DFT results

With PBEsol, we obtain for La1 Ni1 Zn1 [P-62m] a volume of 19 Å³ per atom.

With PET-OMat-S (machine-learned potential), we obtain for SrRhBi [P21/m] (remark: without LO-TO splitting) a highest zone-center phonon frequency of 199 cm⁻¹.

With WC, we obtain for Ag1 Cu1 Li10 O8 [C2/m] (remark: doubtful) a hole mass (harmonic mean over directions) of 3.919 m_e.

With HISS, we obtain for the (100) surface of FeAsSe [P21/c] (10.7 Å film) a calculated smallest direct gap of 1.472 eV. As measured, bulk FeAsSe (P21/c) has a band gap of 0.6 eV (Arrhenius slope of resistivity).

Calculations on a (11-20) slab of As1 Ga2 In1 N2 [P3m1] (5.3 Å thick layer) with HSE06 yield an ionization potential of 5.4 eV.

Calculations on Be1 Cl6 Ge1 K2 [R3] with MACE-MPA-0 (machine-learned potential) (remark: doubtful: it relaxed to a cell whose proportions differ from the given one's by over 8%) yield a formation energy of -1.6 eV per atom.

With r2SCAN+SOC, we obtain for Ag1 Cu1 F8 Ti1 [P3m1] (remark: doubtful: the cell and its end members may not have kept one structure) an energy of mixing from TiAg2F8 and TiCu2F8 in the P-3m1 structure of 14.24 meV/atom.

With PBEsol, we obtain for Ba2 Sn1 Te3 [C2/c] (remark: doubtful) a mean electron effective mass of 0.24 electron masses.

Calculations on B2 ruthenium aluminide with HSEsol yield a calculated band gap of 0.0 eV. Experimentally, it has a band gap of 0 eV (metallic, no gap).

Calculations on As1 Au8 Cs2 P3 Rb2 [C222] with r2SCAN (remark: doubtful) yield a hole mass (harmonic mean over directions) of 0.473 m_e.

With PBEsol, we obtain for Cs3Au2Br [P4/mmm] a hole mass (harmonic mean over directions) of 0.323 m_e, a shear modulus (Hill average) of 8.90 GPa, a Young's modulus (Hill average) of 22.31 GPa, an elastic constant C11 of 25.48 GPa and an elastic constant C12 of 9.89 GPa.

Calculations on Lu substituting for La (next to 12 La) in La7Zr [Fm-3m] (1 in 28) with r2SCAN+SOC (remark: doubtful) yield a substitution energy of 0.1 eV.